At the r2SCAN+rVV10 level, an Ag interstitial defect in tetragonal MgHg2CdSe4 [I-42m, no. 121] (remark: may include the filling of a band) shows an interstitial silver binding energy of -1.34 eV.

According to r2SCAN meta-GGA, orthorhombic Ti4CuO2 [Cmcm, no. 63] has a bulk modulus B0 of 193 GPa.

According to the study of adsorption in BEEF-vdW (on RPBE's structures), the hexagonal YRh5(0001) surface [P6/mmm, no. 191] (slab: large) has a BEEF-vdW ensemble uncertainty in the H adsorption energy of 0.10 eV, a standard deviation σ_BEEF of the binding energy of adsorbed CH3 of 0.16 eV and a Bayesian error estimate (BEEF-vdW) for the difference in hydrogen and CH3 adsorption energies of 0.10 eV.

According to r2SCAN meta-GGA, the A15 V3Ni(100) surface has a γ_surf of 2.88 J/m².

At the r2SCAN meta-GGA level, Li17Al17As4Se8S20 [P-42m] shows a net spin moment of 0.00 μB/atom.

At the r2SCAN meta-GGA level, the trigonal Zr8Ru2N5(01-11) surface [P-3m1, no. 164] shows a γ_surf of 1.66 J/m².

At the r2SCAN meta-GGA level, trigonal PdHfS2 [P3m1, no. 156] shows a bulk modulus B0 of 103 GPa.

According to evGW0, rhombohedral CdCl2 [R-3m, no. 166] has a theoretical band gap Eg of 6.22 eV. Experimentally, it has a band gap of 6.4 eV (single crystal, near-normal-incidence reflectance).

According to r2SCAN meta-GGA, tetragonal ScHfGe [I4/mmm, no. 139] has a net spin moment of 0.00 μB/atom.

At the r2SCAN meta-GGA level, the (11-1) surface of BaBeGeO4 [P21/c] shows a γ_surf of 0.86 J/m².

According to r2SCAN meta-GGA, orthorhombic Y2O3 [Pbcn, no. 60] has a net spin moment of 0.00 μB/atom.

At the r2SCAN meta-GGA level, cubic BaPdAs [P213, no. 198] shows a mass density of 6.77 g/cm^3, a decomposition energy (negative if stable) of 6 meV/atom, an E_coh of 4.06 eV atom⁻¹ and an electronic DOS g(EF) of 0.28 per eV per atom.